Simulation summary

compound & symmetry & case & method & remark & result & experiment \\
\hline
C4H8N10O8 & P-1, no. 2 & -1.5% (001) biaxial strain & r2SCAN+D3(BJ) & - & a-axis length 5.672 Å; b-axis lattice constant 7.183 Å; c lattice constant 8.340 Å; ρ 1.927 g/cc; mean nearest-neighbour (NN) spacing 1.197 Å; shortest bond length from H to its first coordination sphere 1.021 Å & C4H8N10O8 (P-1): a = 5.769, b = 7.321, c = 8.406 Å (single crystal, 296 K, single-crystal X-ray diffraction, on the paper's own axes) \\
InAl3Cu2Ag & Amm2, no. 38 & - & DFT (r2SCAN) & - & a-axis length 4.025 Å; b-axis lattice constant 4.038 Å; c lattice constant 27.37 Å; ρ 6.432 g/cc; mean nearest-neighbour (NN) spacing 2.668 Å & - \\
K4Ta3NbO12 & Im-3m & +1% biaxial strain in the (111) plane & hybrid DFT (HSE06) & - & a-axis length 8.005 Å; ρ 6.373 g/cc; mean nearest-neighbour (NN) spacing 2.163 Å; shortest bond length from O to its first coordination sphere 1.999 Å; maximum first-shell O–neighbour separation r_max 2.004 Å; lattice strain perpendicular to the (111) planes -0.760 % & - \\
SnPdMgLi & F-43m, no. 216 & - & DFT (r2SCAN) & - & a-axis length 6.455 Å; ρ 6.331 g/cc; mean nearest-neighbour (NN) spacing 2.795 Å & a = 6.412 Å (powder X-ray diffraction) \\
FeCuCaGe2 & I-4m2, no. 119 & -2.4% (001) biaxial strain & DFT-PBEsol & not the ground state & a-axis length 3.958 Å; c lattice constant 10.50 Å; ρ 6.153 g/cc; mean nearest-neighbour (NN) spacing 2.525 Å; shortest bond length from Ca to its first coordination sphere 3.083 Å; maximum first-shell Ca–neighbour separation r_max 3.287 Å & - \\
Sn3Hf2S4Se6 & P3m1, no. 156 & +0.75% (0001) biaxial strain & r2SCAN+D3(BJ) & - & a-axis length 3.763 Å; c lattice constant 30.36 Å; ρ 5.867 g/cc; mean nearest-neighbour (NN) spacing 2.638 Å; shortest bond length from Hf to its first coordination sphere 2.567 Å; maximum first-shell Hf–neighbour separation r_max 2.667 Å & - \\
Sr2Au6Sn & Fm-3m & - & DFT (r2SCAN) & - & a-axis length 9.512 Å; ρ 11.39 g/cc; mean nearest-neighbour (NN) spacing 2.866 Å & - \\
IrCo3Mo4 & Pmm2, no. 25 & - & DFT (r2SCAN) & - & a-axis length 4.301 Å; b-axis lattice constant 5.310 Å; c lattice constant 4.656 Å; ρ 11.76 g/cc; mean nearest-neighbour (NN) spacing 2.609 Å; shortest bond length from Mo to its first coordination sphere 2.591 Å & - \\
KTlI2 & R-3m & at 6 GPa & hybrid DFT (HSE06) & - & a-axis length 4.495 Å; c lattice constant 24.06 Å; ρ 5.885 g/cc; mean nearest-neighbour (NN) spacing 3.268 Å; shortest bond length from K to its first coordination sphere 3.257 Å; maximum first-shell K–neighbour separation r_max 3.257 Å & - \\
silicon disulfide (SiS2) & I4/mcm, no. 140 & - & r2SCAN+D3(BJ) & - & a-axis length 7.476 Å; c lattice constant 5.570 Å; ρ 1.967 g/cc; mean nearest-neighbour (NN) spacing 2.129 Å; minimum pair distance r_min around Si sites 2.129 Å & SiS2 (orthorhombic, Ibam): density 2.02 g/cm³ \\
Ba3SrPd4Te4 & C2 & +0.75% biaxial strain in the (010) plane & DFT (r2SCAN) & - & a-axis length 6.582 Å; b-axis lattice constant 16.23 Å; c lattice constant 6.583 Å; ρ 6.782 g/cc; mean nearest-neighbour (NN) spacing 2.970 Å; shortest bond length from Te to its first coordination sphere 2.687 Å & - \\
Ga2AlB2N5 & R3m & at 6 GPa & DFT (r2SCAN) & - & a-axis length 2.918 Å; c lattice constant 35.87 Å; ρ 4.862 g/cc; mean nearest-neighbour (NN) spacing 1.686 Å; shortest bond length from N to its first coordination sphere 1.492 Å; maximum first-shell N–neighbour separation r_max 1.918 Å & - \\